We ran HSE06@PBE on orthorhombic GaAlSb2 (Pmc21, No. 26) and found that its calculated minimum vertical band gap is 1.024 eV.

We ran DFT-PBEsol on tetragonal NaLaZr2O6 (P4/mmm, No. 123) (lattice parameters set to NaLaTi2O6 values) and found that its calculated minimum vertical band gap is 3.217 eV.

We ran HSE06@PBE on a sheet of GaS (-0.5% in-plane uniaxial strain perpendicular to the shortest lattice vector) and found that its calculated minimum vertical band gap is 3.380 eV.

Experimentally, BP (F-43m) has a smallest direct gap of 4.25 eV (film, photo- and electroreflectance). We ran PBE0@PBE on wurtzite BP (P63mc, No. 186) and found that its calculated minimum vertical band gap is 4.275 eV.

When cubic SrTe2 (Pa-3, No. 205) is calculated with PBEsol0, the calculated minimum vertical band gap is 3.199 eV.

When InGaAl2O6 (Cm) (+1.5% biaxial strain in the (010) plane) is calculated with PBE0@PBE, the calculated minimum vertical band gap is 5.165 eV.

We ran PBE+D3(BJ) on rhombohedral HgPbSTe (R3m, No. 160) (pressurized to 2 GPa) and found that its calculated minimum vertical band gap is 0.398 eV.

When trigonal MgBe2Zn3Se6 (P31m, No. 157) is calculated with DFT-HSE06, the calculated minimum vertical band gap is 3.443 eV.

We ran DFT-PBE on trigonal HfZrTiO6 (P3m1, No. 156) and found that its calculated minimum vertical band gap is 1.975 eV.

When monoclinic Sc8AlInN10 (P2/m, No. 10) ((001)-plane biaxial strain: +1.5%) is calculated with DFT-HSE06 (remark: doubtful: the step to a band edge, which was taken from another method's bands, may not hold here), the calculated minimum vertical band gap is 1.361 eV.

Experimentally, GeO2 (rutile, P42/mnm) has a band gap of 4.6 eV. When GeO2 (I41/amd) is calculated with GW (G₀W₀@PBE), the calculated minimum vertical band gap is 5.160 eV.

In experiments on unstrained WMoSe4 (alloy, P63/mmc), the smallest direct gap is 1.56 eV (optical absorption at room temperature). When orthorhombic WMoSe4 (Pmmn, No. 59) (uniaxial ε_[010] = +1%, ε⊥ = 0) is calculated with HSE06+D3(BJ)-ATM, the calculated minimum vertical band gap is 1.615 eV.

We ran DFT-PBEsol on tetragonal In2GaAlN4 (I-4, No. 82) ((001)-plane biaxial strain: -1.5%) and found that its calculated minimum vertical band gap is 1.013 eV.

When GeC5 (P3m1) (+2.4% biaxial strain in the (0001) plane) is calculated with DFT-HSE06, the calculated minimum vertical band gap is 3.668 eV.

Experimentally, unstrained Tl2As2SnS6 (P-3) has a band gap of 1.68 eV (powder, diffuse reflectance). We ran HSE06@PBE on erniggliite (Tl2As2SnS6) ((0001)-plane biaxial strain: -2.4%) and found that its calculated minimum vertical band gap is 2.039 eV.

We ran B3LYP on rhombohedral Al4PAs2Sb (R3m, No. 160) and found that its calculated minimum vertical band gap is 1.983 eV.